First-principles data

CaCuIn2 (space group Cmcm)
functional: PBEsol
cell volume per atom: 22 A^3/atom
experiment: volume = 22.09 Å³/atom (diffraction)

lithium lead oxide (LiPb$_{24}$O$_{48}$) (space group P-4), non-spin-polarized
functional: r2SCAN
cell volume per atom: 14 A^3/atom

La$_{5}$C$_{2}$Br$_{9}$ (space group P-1)
functional: r2SCAN
cell volume per atom: 29 A^3/atom
experiment: La5C2Br9 (Pnma): volume = 28.99 Å³/atom (293 K, diffraction)

Nb-Mo compound Nb$_{3}$Mo$_{5}$ (space group P4/mmm)
functional: r2SCAN
cell volume per atom: 16 A^3/atom

thallium palladium selenide (TlPd$_{2}$Se$_{3}$) (space group P-3m1)
functional: r2SCAN+rVV10
cell volume per atom: 23 A^3/atom

Fe5Si2B (space group I4/mcm)
functional: r2SCAN
cell volume per atom: 10 A^3/atom

Re-Ni compound Re$_{3}$Ni$_{7}$ (space group C2/m)
functional: r2SCAN
cell volume per atom: 12 A^3/atom

chalcopyrite ZnSiAs2 (space group I-42d)
functional: r2SCAN+D4
cell volume per atom: 21 A^3/atom

double perovskite Pb$_{2}$MgTeO$_{6}$ (space group Fm-3m)
functional: r2SCAN
cell volume per atom: 13 A^3/atom
experiment: volume = 12.79 Å³/atom (diffraction)

Ti-Sn compound TiSn$_{2}$ (space group Fddd)
functional: r2SCAN+rVV10
cell volume per atom: 22 A^3/atom

Sc$_{3}$SiN$_{2}$ (space group P6$_{3}$/mmc)
functional: PBEsol
cell volume per atom: 13 A^3/atom

silver gallium aluminum selenide (Ag$_{2}$GaAlSe$_{4}$) (space group I-4)
functional: r2SCAN
cell volume per atom: 25 A^3/atom

Ti$_{2}$PbC MAX phase
functional: r2SCAN+rVV10
cell volume per atom: 15 A^3/atom

cobalt gallium germanide (CoGaGe$_{2}$) (space group Cmcm)
functional: PBEsol
cell volume per atom: 15 A^3/atom

K2NiF4-type distrontium ruthenate
functional: r2SCAN
cell volume per atom: 14 A^3/atom
experiment: volume = 13.55 Å³/atom (100 K, diffraction)

L12 Ni$_{3}$Ga
functional: r2SCAN
cell volume per atom: 11 A^3/atom

Rh$_{4}$GeSb$_{3}$ (space group Pm)
functional: r2SCAN
cell volume per atom: 18 A^3/atom

hafnium tantalum nitride (HfTa$_{63}$N$_{64}$) (space group Fm-3m)
functional: r2SCAN
cell volume per atom: 11 A^3/atom

Mg$_{4}$Hg$_{4}$Si$_{8}$P$_{15}$N (space group P1)
functional: r2SCANh
cell volume per atom: 20 A^3/atom

copper cadmium indium sulfide (CuCd$_{2}$InS$_{4}$) (space group Pmn2$_{1}$)
functional: r2SCAN
cell volume per atom: 23 A^3/atom

barium palladium tantalum oxide (Ba$_{7}$PdTa$_{16}$O$_{48}$) (space group P31m)
functional: B3LYP
cell volume per atom: 16 A^3/atom

α-GeSe (space group Pnma)
functional: r2SCAN+D4
cell volume per atom: 24 A^3/atom
experiment: volume = 22.57 Å³/atom (diffraction)

Sc6Rh7Ga16 (space group Fm-3m)
functional: r2SCAN
cell volume per atom: 16 A^3/atom

Nb-Pd compound Nb$_{6}$Pd$_{7}$ (space group R-3m), non-spin-polarized
functional: r2SCAN
cell volume per atom: 16 A^3/atom

erbium vanadium oxide (ErV$_{3}$O$_{9}$) (space group C2/c)
functional: r2SCAN+U
cell volume per atom: 18 A^3/atom

thorium thallium carbide (Th$_{3}$TlC) (space group Pm-3m)
functional: r2SCAN+rVV10
cell volume per atom: 26 A^3/atom

Ba-Rh-Sn compound Ba$_{2}$Rh$_{5}$Sn$_{4}$ (space group Fmmm)
functional: r2SCAN
cell volume per atom: 23 A^3/atom

beta-dimolybdenum nitride, non-spin-polarized
functional: r2SCAN
cell volume per atom: 12 A^3/atom
experiment: Mo2N (I41/amd): volume = 11.76 Å³/atom (diffraction)

lead mercury oxide (PbHgO$_{2}$) (space group R-3m)
functional: vdW-DF-cx
cell volume per atom: 21 A^3/atom

CaZr2Ir2 (space group P4/mbm)
functional: r2SCAN
cell volume per atom: 20 A^3/atom

CdInSbTe (space group Pmn21)
functional: r2SCAN+rVV10
cell volume per atom: 35 A^3/atom

Ba$_{2}$LaCu$_{2}$CoO$_{7}$ (space group Ima2)
functional: r2SCAN
cell volume per atom: 14 A^3/atom